monoclinic potassium hexachlorotellurate; r2SCAN and r2SCAN+rVV10; optical dielectric constant 3.23; ionic dielectric constant ε_ion 3.52; index of refraction (n) 1.80; linear birefringence 0.007; reflectance in the transparent region below the gap 0.081; electronic dipole polarizability 26.0 Å³ per formula unit
orthorhombic Al₅N₃O₃ (Pmm2, no. 25), positive charge carriers (holes); r2SCAN + spin-orbit coupling; thermoelectric power at 600 K and a carrier density of 1e+18 cm⁻³ 758 uV/K; thermoelectric power at 600 K and a carrier density of 1e+19 cm⁻³ 560 uV/K; thermoelectric power at 600 K and a carrier density of 1e+20 cm⁻³ 360 uV/K; thermoelectric power at 600 K and a carrier density of 1e+21 cm⁻³ 153 uV/K
trigonal dysprosium oxysulfide (P3̄m1, no. 164), calculated at 300 K; DFT (r2SCAN); κ_L along a in a single 100 nm grain 11 W/mK; lattice contribution to the thermal conductivity along b within one grain of size 100 nm 11 W/mK; c-axis lattice thermal conductivity of a single 100 nm grain 5.1 W/mK
orthorhombic BaGaLaO₄ (P2₁2₁2₁, no. 19); DFT (r2SCAN) (remark: signs depend on the cell's orientation); electrooptic constant r52 0.91 pm/V; electrooptic constant r63 0.90 pm/V; electrooptic constant r41 0.65 pm/V
berlinite (aluminium phosphate); DFT (r2SCAN); volume per atom 13 Å^3/atom [measured: volume = 12.89 Å³/atom (diffraction)]
triclinic C₄H₅ON₂I (P1̄, no. 2), positive charge carriers (holes); HSE06 + spin-orbit coupling; thermoelectric power at 300 K and a carrier density of 1e+18 cm⁻³ 645 uV/K; thermoelectric power at 300 K and a carrier density of 1e+19 cm⁻³ 447 uV/K; thermoelectric power at 300 K and a carrier density of 1e+20 cm⁻³ 253 uV/K; thermoelectric power at 300 K and a carrier density of 1e+21 cm⁻³ 84 uV/K
monoclinic boron carbide (Cm, no. 8), n-type carriers; HSE06 + spin-orbit coupling; thermoelectric power at 600 K and a carrier density of 1e+18 cm⁻³ -685 uV/K; thermoelectric power at 600 K and a carrier density of 1e+19 cm⁻³ -487 uV/K; thermoelectric power at 600 K and a carrier density of 1e+20 cm⁻³ -293 uV/K; thermoelectric power at 600 K and a carrier density of 1e+21 cm⁻³ -126 uV/K
alpha-NaFeO2-type CeKS₂; r2SCAN+rVV10; vibrational free energy at 50 K 29 meV/atom; vibrational free energy at 100 K 26 meV/atom; vibrational free energy at 200 K 6 meV/atom; vibrational free energy at 298 K -24 meV/atom; vibrational free energy at 600 K -160 meV/atom; vibrational free energy at 1000 K -401 meV/atom